{"formula": "LuCoIrGe2", "sg": "I-4m2", "case": "-1.5% biaxial strain in the (001) plane", "xc": "DFT-PBEsol", "remark": "without LO-TO splitting", "highest phonon wavenumber at q = 0 (without LO–TO splitting) [cm-1]": 307}
{"formula": "Al2GeP2Si", "sg": "Cm, #8", "xc": "DFT (LDA)", "average volume per atom [A^3/atom]": 21}
{"formula": "CuNiSi2Zr", "sg": "I-4m2, #119", "xc": "HISS", "electronic DOS in a window of about ±0.2 eV centered on the Fermi energy [states/eV per atom]": 0.179}
{"formula": "MgPb2S5Sn2", "sg": "Imm2, #44", "xc": "r²SCAN+rVV10+SOC", "average volume per atom [A^3/atom]": 24}
{"formula": "zinc-blende magnesium selenide", "case": "biaxially strained by -1.5% in the (001) plane", "xc": "RS-DDH", "theoretical energy band gap [eV]": 4.2, "observed": "unstrained MgSe (zinc blende, F-43m): band gap 4.05 eV (300 K)"}
{"formula": "TiW6", "sg": "R-3m, #166", "xc": "vdW-DF2", "electronic DOS in a window of about ±0.2 eV centered on the Fermi energy [states/eV per atom]": 0.447}
{"formula": "BiCePd", "sg": "P63/mmc, #194", "case": "with the lattice vectors of CePdSb", "xc": "PET-OMat-S (machine-learned potential)", "remark": "without LO-TO splitting", "highest phonon wavenumber at q = 0 (without LO–TO splitting) [cm-1]": 188}
{"formula": "GeTi3Zn2", "sg": "P4/mmm, #123", "xc": "DFT-PBEsol", "c-axis Drude plasma frequency [eV]": 2.664, "direction-averaged ρλ [10⁻¹⁶ Ω m²]": 9.743, "in-plane ρλ product [10⁻¹⁶ Ω m²]": 7.412, "c-axis resistivity–mean free path product [10⁻¹⁶ Ω m²]": 26.27, "Poisson's ratio (Hill)": 0.332, "isotropic aggregate VP [km s⁻¹]": 5.408}
{"formula": "Al3CuTi2", "sg": "Pm, #6", "xc": "hybrid DFT (HSE06)", "remark": "without LO-TO splitting", "highest phonon wavenumber at q = 0 (without LO–TO splitting) [cm-1]": 384}
{"formula": "Cd2MgPbSSe2Te", "sg": "P1, #1", "xc": "PET-OMat-S (machine-learned potential)", "Voigt–Reuss–Hill shear modulus [GPa]": 9.25, "VRH Young's modulus [GPa]": 25.01, "frequency of the highest optical mode at Γ in the computed cell [cm-1]": 305.7, "mixing energy relative to PbCd3TeSSe2 and PbMg3TeSSe2 in the Cm structure [meV atom⁻¹]": 1.176, "Poisson's ratio (Hill)": 0.352, "isotropic aggregate VP [km s⁻¹]": 2.805}
{"formula": "theta-Al2Cu", "xc": "hybrid DFT (HSE06)", "average volume per atom [A^3/atom]": 15, "observed": "volume 14.96 Å³/atom (diffraction)"}
{"formula": "CuIn3Sb2Te2", "sg": "P-4m2, #115", "case": "-3% [100] uniaxial strain", "xc": "DFT (r2SCAN)", "remark": "without LO-TO splitting", "highest phonon wavenumber at q = 0 (without LO–TO splitting) [cm-1]": 188}
{"formula": "AgAlInMg", "sg": "Cm, #8", "xc": "MACE-MPA-0 (machine-learned potential)", "minimum optical phonon frequency ω_min at the Γ point (imaginary modes negative) [cm-1]": 84.69}
{"formula": "alpha-AuF6O2", "case": "pressure: 1 GPa", "xc": "HSE06+D3(BJ)", "average volume per atom [A^3/atom]": 13, "observed": "AuF6O2 (P-1) at ambient pressure: volume 13.06 Å³/atom (diffraction)"}
{"formula": "CuNa4O2RbSe", "sg": "P4/mmm, #123", "case": "with the lattice vectors of KNa4CuO2Se", "xc": "hybrid DFT (HSE06)", "theoretical minimum vertical band gap [eV]": 2.770}
{"formula": "CsHgInBr6", "sg": "P312", "case": "on the lattice of CsHgInCl6", "xc": "DFT (r2SCAN)", "remark": "without LO-TO splitting", "highest phonon wavenumber at q = 0 (without LO–TO splitting) [cm-1]": 206}